First-principles data

Task: estimate the r2SCAN meta-GGA result for MoZn2Ga [P4/mmm].
Answer: density 8.626 g/cm³, mean distance to the nearest neighbour 2.667 Å, lattice constant a 3.772 Å, lattice constant c 4.012 Å and mean distance from the Mo site to its 12 nearest neighbours 2.724 Å

Task: estimate the HSEsol result for V4CrNi [P4/mmm].
Answer: bulk modulus 244 GPa

Task: estimate the DFT-LDA result for InSnSb [P63mc] (-1.2% uniaxial strain along [0001]) (remark: doubtful).
Answer: density of states within about 0.2 eV of the Fermi level 0.403 states/eV per atom

Task: estimate the r2SCAN meta-GGA result for CoNi2 [I4/mmm] (under biaxial strain of -0.5% in the (001) plane).
Answer: strain normal to the (001) plane 0.511 %

Q: What does GGA-PBEsol give for RbNaS [P4/nmm] (uniaxial ε_[001] = +1%, ε⊥ = 0)?
A: The energy relative to the unstrained cell is 0.163 meV/atom and the uniaxial stress, positive in tension is 0.362 GPa.

When BiSBr (Pnma) is measured, the band gap is 1.95 eV (experimental value quoted from Springer Materials).
Task: estimate the DD-r2SCANH result for BiSBr [P-1].
Answer: calculated band gap 2.49 eV

Experiment gives unstrained CaMg2Sb2 (Al2CaSi2 type, P-3m1) a = 4.66, c = 7.58 Å (X-ray diffraction) and a density of 3.95 g/cm³ (direct density measurement).
Q: What does GGA-PBEsol give for CaMg2Sb2 [P-3m1] (under biaxial strain of +2% in the (0001) plane)?
A: The lattice constant a is 4.736 Å, the lattice constant c is 7.364 Å, the density is 3.857 g/cm³, the mean distance to the nearest neighbour is 2.958 Å, the shortest distance from Ca to its first shell of neighbours is 3.259 Å and the longest distance from Ca to its first shell of neighbours is 3.259 Å.

Task: estimate the r2SCAN meta-GGA result for K2TeBr4I2 [I4/m] (-3% biaxial strain in the (001) plane).
Answer: strain normal to the (001) plane 2.284 %

Task: estimate the HSE06 hybrid DFT result for Al5N2P2Sb [R3m] (uniaxial [11-20] strain of +2.25%).
Answer: calculated band gap 0.00 eV

Q: What does HSE06+D3 give for PbBrI [R-3m] (at p = 3 GPa)?
A: The calculated smallest direct gap is 2.593 eV.

Task: estimate the SevenNet-0 (machine-learned potential) result for Ba3Sc4O9 [R-3m].
Answer: shear modulus (Hill average) 60.96 GPa, Young's modulus (Hill average) 156.2 GPa, elastic constant C11 223.5 GPa, elastic constant C12 77.91 GPa, elastic constant C13 54.56 GPa and elastic constant C33 249.6 GPa

Task: estimate the GGA-PBEsol result for Ca2Co2O5 [Ima2] (remark: not the ground state).
Answer: calculated band gap 0.00 eV

Task: estimate the HISS+SOC result for Hg7S2Se2Te3 [R3m].
Answer: calculated band gap 0.00 eV

Task: estimate the r2SCAN meta-GGA result for LiNb3O8 [C2/c].
Answer: density 4.981 g/cm³, mean distance to the nearest neighbour 1.897 Å, lattice constant a 9.471 Å, lattice constant b 11.60 Å, lattice constant c 5.021 Å and β of the conventional cell 90.96 °

Task: estimate the r2SCAN meta-GGA result for Au2Ga2SSe3 [C2].
Answer: mean electronic relative permittivity 7.905 and long-wavelength refractive index (mean over directions) 2.812

Task: estimate the r2SCAN meta-GGA result for In2GaAlAs3P [Cm] (-2% biaxial strain in the (001) plane).
Answer: lowest optical phonon at the zone centre (negative if imaginary) 49.29 cm⁻¹

Task: estimate the HSE06 hybrid DFT result for Sr2AgCuAs2 [P-6m2].
Answer: energy of formation -0.90 eV/atom

Task: estimate the HSE06 hybrid DFT result for BaNa2La [P4/mmm].
Answer: density of states within about 0.2 eV of the Fermi level 0.929 states/eV per atom

Q: What does GGA-PBEsol give for ZrTiPd [I4mm]?
A: The density of states within about 0.2 eV of the Fermi level is 0.797 states/eV per atom, the mean Fermi velocity is 3.285 10⁵ m/s, the shear modulus (Hill average) is 44.84 GPa, the Young's modulus (Hill average) is 121.8 GPa, the elastic constant C11 is 209.5 GPa and the elastic constant C12 is 95.23 GPa.

Task: estimate the SOGGA result for Au3NbSe2Te2 [Cmm2] (remark: doubtful: it includes the strain energy of another functional's geometry).
Answer: energy of formation -0.23 eV/atom

Q: What does SCAN+rVV10 give for TiSn3S4Se4 [P3m1]?
A: The volume is 24.1 Å³/atom.

Task: estimate the r2SCAN meta-GGA result for CaAs2O6 [P-31m].
Answer: calculated smallest direct gap 4.724 eV

Q: What does r2SCAN+SOC give for Ti4InC2Se [P-6m2]?
A: The volume is 14.2 Å³/atom.

Task: estimate the r2SCAN meta-GGA result for LaAgO3 [Ama2].
Answer: lowest optical phonon at the zone centre (negative if imaginary) 100.6 cm⁻¹

Task: estimate the r2SCAN+rVV10 result for MgPd2Ga [P4/mmm] (remark: doubtful: it includes the strain energy of another functional's geometry).
Answer: energy of formation -0.69 eV/atom

Q: What does BEEF-vdW give for V4WRu [Cmmm]?
A: The density of states within about 0.2 eV of the Fermi level is 0.536 states/eV per atom.

Task: estimate the PET-OMat-S (machine-learned potential) result for Hf4Pt3NiGe4 [R3m].
Answer: bulk modulus 147 GPa

Q: What does DFT-LDA give for LiPtGa [P63/mmc]?
A: The density of states within about 0.2 eV of the Fermi level is 0.314 states/eV per atom.

Q: What does GGA-PBEsol give for HP3-SiS2 (under biaxial strain of +1.6% in the (001) plane)?
A: The calculated smallest direct gap is 3.102 eV.

Q: What does WC give for ScAl2N3 [I-4m2] (uniaxial [001] strain of +1%)?
A: The energy relative to the unstrained cell is 0.499 meV/atom and the uniaxial stress, positive in tension is 1.379 GPa.

Q: What does r2SCAN meta-GGA give for Ba2CuO4 [I4/mmm]?
A: The energy of formation is -1.94 eV/atom.

Task: estimate the EAM (force field) result for MgTiAuAg [F-43m].
Answer: shear modulus (Hill average) 22.47 GPa, Young's modulus (Hill average) 63.22 GPa, elastic constant C11 119.2 GPa, elastic constant C12 110.5 GPa, elastic constant C44 55.92 GPa and Poisson's ratio (Hill average) 0.407